{"compound": "Ba2CuPO", "space_group": "P2_1/m, #11", "method": "r2SCAN", "B0 [GPa]": 55}
{"compound": "Hf-Pt-Cu-In compound HfPtCuIn", "space_group": "F-43m, #216", "method": "r2SCAN", "B0 [GPa]": 163}
{"compound": "ZrPd2Zn2", "space_group": "C2/m", "method": "r2SCAN", "B0 [GPa]": 143}
{"compound": "La-Co-Rh compound La6Co2Rh", "space_group": "P-31m, #162", "method": "r²SCAN+rVV10", "B0 [GPa]": 21}
{"compound": "C12H11CuIN3S2", "space_group": "P-1, #2", "method": "r²SCAN+rVV10", "B0 [GPa]": 11}
{"compound": "scandium tin selenide Sc5SnSe4", "space_group": "I4/m, #87", "method": "r2SCAN", "B0 [GPa]": 80}
{"compound": "Tb4ZrAl15", "space_group": "R-3m", "method": "r2SCAN", "B0 [GPa]": 86}
{"compound": "Sc2Au2In", "space_group": "P4/mbm", "method": "r2SCAN", "B0 [GPa]": 105}
{"compound": "Hf-Pt-Cu compound HfPtCu", "space_group": "Cmcm, #63", "method": "r2SCAN", "B0 [GPa]": 183}
{"compound": "MnSb4Se7", "space_group": "C2/m, #12", "method": "r²SCAN+rVV10", "B0 [GPa]": 33}
{"compound": "WMn2P12", "space_group": "C2/c", "method": "r2SCAN", "B0 [GPa]": 155}
{"compound": "C54-titanium disilicide", "method": "r2SCAN", "B0 [GPa]": 149, "experiment": "bulk modulus = 148.9 GPa (single crystal, Hill average of Nakamura's measured elastic constants)"}